PBEsol run on GaP (gallium(III) phosphide), (110)-cut slab, about 8 Å thick finished: computed band gap = 1.11 eV
HSE06@PBE run on rock-salt lead(II) telluride finished: computed band gap = 0.95 eV; vs measured: band gap 0.32 eV (298 K)
PBEsol run on Lu2InSbO6 in R3 finished: computed band gap = 2.19 eV
PBEsol run on GeSiN₂O in P2₁, #4, (100) surface, 19.2 Å film finished: computed band gap = 2.99 eV
HSE06@PBE run on Rb2O in R-3m, (10-11) surface, 10.9 Å film finished: computed band gap = 1.58 eV
HSE06@PBE run on B3 beryllium telluride finished: computed band gap = 2.58 eV; vs measured: band gap 2.8 eV (zinc blende, 300 K, indirect, optical reflection)
revPBE run on CdZnSeTe in P3m1, (11-20) surface, 8.5 Å film finished: computed band gap = 1.75 eV
PBE run on MnP-type palladium monogermanide, (010) surface, 7.1 Å film finished: computed band gap = 0.00 eV
PBE run on Fe (elemental iron) in Fm3̄m, #225, (111) surface, 17.7 Å film (remark: doubtful) finished: computed band gap = 0.00 eV; vs measured: bulk Fe (Im-3m): band gap 0 eV (a metal, no gap)
LDA run on Sb₂Te₂S, 2D form finished: computed band gap = 0.49 eV
HSE06 run on TiSi₃C₄ in P3m1, #156 finished: computed band gap = 1.69 eV
HSE06 run on K₂ReI₃Cl₃ in Fmm2, #42 finished: computed band gap = 2.18 eV
PBE run on ZnGeTe₃ in Pm, #6 finished: computed band gap = 0.00 eV
LDA run on CdHgS₂, (112̄0)-cut slab, about 8 Å thick ({110} on the underlying cubic axes), with Se for the outermost S finished: computed band gap = 0.94 eV
HSE06@PBE run on Ga2AlPAs2 in Imm2 finished: computed band gap = 1.83 eV
HSE06@PBE run on K₄AgAuSb₂ in C2/m, #12 finished: computed band gap = 1.57 eV
PBE0 run on Li₄CuAgAu₂O₄ in Fmm2, #42 finished: computed band gap = 2.88 eV
HSE06 run on BeZn₂SSe₂ in P3m1, #156, (112̄0) surface, 9.5 Å film finished: computed band gap = 3.32 eV
HSE06 run on Mg₂Zn₂Si₄P₅N₃ in P1, #1 finished: computed band gap = 1.97 eV
r2SCAN run on HfSi, (100) film, about 10 Å thick, with Ti for the outermost Hf finished: computed band gap = 0.00 eV
PBE0 run on Ba4SeS7 in P1 finished: computed band gap = 3.09 eV
GW (G0W0@PBE) run on GeTiO₃ in P4mm, #99 finished: computed band gap = 2.70 eV
r2SCAN run on Sb₂S₃ (antimony(III) sulfide) in R3̄m, #166, 2D form, 1 layer finished: computed band gap = 0.96 eV; vs measured: bulk Sb2S3 (stibnite, Pnma): band gap 1.72 eV
PBE run on Y₂Ni₂SiTe in R3m, #160, (112̄0) surface, 8.6 Å film (remark: doubtful: the gap is so narrow that the bands may be crossed or inverted) finished: computed band gap = 0.11 eV
PBE run on Al3GaAs4 in P-43m finished: computed band gap = 1.03 eV; vs measured: Ga0.25Al0.75As (alloy, F-43m): band gap 2.0 eV (300 K, indirect, Schottky barrier photoresponse)
HSE06@PBE run on stishovite (silicon dioxide), (100) surface, 14.8 Å film finished: computed band gap = 6.52 eV; vs measured: bulk SiO2 (P42/mnm): optical gap 8.75 eV (single crystal, 290 K, optical absorption threshold)
r2SCAN+D3(BJ) run on Ba₃Al₃SiGe₂ in R32, #155 finished: computed band gap = 0.00 eV
PBE run on YSc₅N₆ in C2/m, #12, (100) surface, 14.6 Å film (remark: doubtful: the gap is so narrow that the bands may be crossed or inverted) finished: computed band gap = 0.02 eV
r2SCAN run on Fe₆PtNi in P6̄m2, #187 finished: computed band gap = 0.00 eV
GW (G0W0@PBE) run on ScInAlGaO6 in R3 finished: computed band gap = 4.93 eV
PBEsol run on LiAg3 in Fm-3m finished: computed band gap = 0.00 eV
HSE06@PBE run on ZnGaPS in R3m, (11-20) surface, 5.7 Å film finished: computed band gap = 2.00 eV